Calculated properties

Q: What does r²SCAN give for cubic GaBiO3 (remark: doubtful)?
A: The hole conductivity effective mass (directional harmonic mean) is 1.301 m0.

Task: estimate the GGA-PBEsol result for WKN2F (P4/mmm) (on the lattice of RbWN2F).
Answer: electronic density of states near the Fermi level (within about 0.2 eV) 0.320 states/eV per atom

Q: What does GGA-PBEsol give for Nb3ZrSi4 (Pmm2)?
A: The theoretical density is 6.290 g/cm^3, the mean nearest-neighbor separation is 2.604 Å, the a-axis length is 3.607 Å, the length of lattice vector b is 7.585 Å, the unit-cell parameter c is 4.654 Å and the average distance from the Nb site to its first coordination shell is 2.837 Å.

Q: What does PET-MAD-S 1.6 (machine-learned potential) give for MoSnInYS8 (I-4m2)?
A: The volume is 25.3 Å³/atom.

Q: What does HSE06@PBE give for InGaO3 (R-3) (+0.5% biaxial strain in the (0001) plane)?
A: The calculated energy gap is 3.22 eV.
Measurements on unstrained InGaO3 (β-Ga2O3 type, C2/m) find a band gap of 3.3 eV (approximate).

Q: What does r²SCAN give for In2S (Pn-3m)?
A: The volume is 44.9 Å³/atom.

Task: estimate the r2SCAN+rVV10 result for trigonal Te (P3221) (+2.4% uniaxial strain along [0001]) (remark: without LO-TO splitting).
Answer: highest phonon wavenumber at q = 0 (without LO–TO splitting) 133 1/cm
In the lab, unstrained Te (P3221) shows a highest zone-centre phonon of 141 cm⁻¹ (Raman at room temperature).

Q: What does HSE give for α-quartz silicon dioxide (P3_221) (+3% uniaxial strain along [1-100])?
A: The calculated energy gap is 7.39 eV.
As measured, unstrained SiO2 (quartz, P3121) has a band gap of 9.0 eV (approximate).

Task: estimate the GGA-PBEsol result for MnZn3 (Pm-3m) (remark: not the ground state).
Answer: net magnetization 0.60 μ_B/atom

Task: estimate the HSE result for GaInPAs (R3m) (+1% biaxial strain in the (0001) plane).
Answer: calculated lowest direct band-gap energy E_dir 0.677 eV

Task: estimate the GGA-PBE result for Al4Sc3YN8 (R-3m).
Answer: hole conductivity effective mass (directional harmonic mean) 0.467 m0

Task: estimate the rigid-ion Morse (force field) result for TiZr3O8 (Amm2) (remark: doubtful).
Answer: volume 10.8 Å³/atom

Q: What does GGA-PBE give for SiGe (P3m1) (remark: without LO-TO splitting)?
A: The highest phonon wavenumber at q = 0 (without LO–TO splitting) is 462 1/cm.
In the lab, Si0.5Ge0.5 (diamond-type random alloy, Fd-3m) shows a highest zone-centre phonon of 490 cm⁻¹ (film, 300 K, Raman scattering).

Q: What does rev-vdW-DF2 give for Pt5S7Se3 (P3m1) (+1.6% uniaxial strain along [1-100])?
A: The E(ε) − E(0) is 2.130 meV per atom and the uniaxial stress σ (positive in tension) is 2.245 GPa.

Q: What does PBE+U give for MnLi4TeO6 (C2)?
A: The a-axis length is 5.343 Å, the length of lattice vector b is 9.227 Å, the unit-cell parameter c is 5.230 Å and the lattice angle β of the conventional cell is 110.4 degrees.

Task: estimate the GGA-PBEsol result for a nanosheet of ReMoS2Se2 (+1.5% biaxial strain in its plane) (remark: doubtful).
Answer: work function φ 4.08 eV